crystal  space group  system  theory  result  experimental value
C₁₈H₁₆N₂S₄  P-1  -  DFT-r2SCAN  calculated E_g^dir 0.826 eV  -
PbO  F-43m  -  TASK  calculated E_g^dir 1.588 eV  PbO (P4/nmm): smallest direct gap 2.84 eV (300 K, optical absorption)
BaLuAuS2Te  Cmcm  -  N12  calculated E_g^dir 0.774 eV  -
spinel ZnGa₂O₄  -  -0.8% [001] uniaxial strain  GLLB-SC  calculated E_g^dir 4.818 eV  -
stannite-type Cu₂CdSnTe₄  -  +3% [110] uniaxial strain  DFT-HSE06  calculated E_g^dir 0.580 eV  -
GaS  R-3m  +2.4% [11-20] uniaxial strain  DFT (LDA)  calculated E_g^dir 1.191 eV  GaS (3-layer polytype, R-3m): band gap 2.55 eV (film, room-temperature photoluminescence)
BaCO₃  R32  -  RS-DDH  calculated E_g^dir 7.747 eV  -
K₄AuCuAsP  Cm  at 3 GPa  N12  calculated E_g^dir 1.188 eV  -
Pb₄CdS₂Se₃  R-3m  at the lattice parameters of Pb₄MgS₂Se₃  r²SCAN+SOC  calculated E_g^dir 0.322 eV  -
ZnCdSn₄O₆  Pm  at 2.5 GPa  mBJ  calculated E_g^dir 1.785 eV  -
ordered Hg₀.₆Zn₀.₄S  R3m  -  DFT-HSE06  calculated E_g^dir 0.963 eV  -
2H-SrNiO₃  -  at 9 GPa  rev-vdW-DF2  calculated E_g^dir 1.246 eV  -
ordered As₂Te₁.₅S₁.₅  Cm  (001) in-plane biaxial strain of +2.4%  DD-r²SCANH  calculated E_g^dir 1.172 eV  -
NaAg2AlBr6  Fm-3m  -  r²SCANh  calculated E_g^dir 2.074 eV  -
InB₄N₅  I-4  -  GFN1-xTB (tight binding)  calculated E_g^dir 3.750 eV  -
PbCdSeTe  P3m1  -  DFT-r2SCAN  calculated E_g^dir 1.380 eV  -
GeSiCSn  I212121  +1% uniaxial strain along [010]  evGW@r²SCAN  calculated E_g^dir 1.283 eV  -
CdO  P6₃mc  -  DFT-HSE06  calculated E_g^dir 1.036 eV  CdO (rocksalt, Fm-3m): smallest direct gap 2.35 eV (direct optical gap)
C₈H₁₂N₄  P-1  -  SCAN0  calculated E_g^dir 5.975 eV  -
CdAl₂O₄  P2₁/m  under biaxial strain of +2% in the (001) plane, other dimensions fixed  TASK  calculated E_g^dir 4.178 eV  -
Al7PAs6  R3m  -  rev-vdW-DF2  calculated E_g^dir 2.025 eV  -
Mg₂GeO₄  I4/mmm  -  DD-RSH-CAM  calculated E_g^dir 6.554 eV; optical transition energy (median) 14.31 eV  Mg2GeO4 (spinel, Fd-3m): optical gap 5.1 eV (film, spectroscopic ellipsometry)
MgZnAsH  R-3m  -  DFT-HSE06  calculated E_g^dir 2.481 eV  -
Ag₃SnF₇  R3m  -  DFT-r2SCAN  calculated E_g^dir 1.203 eV  -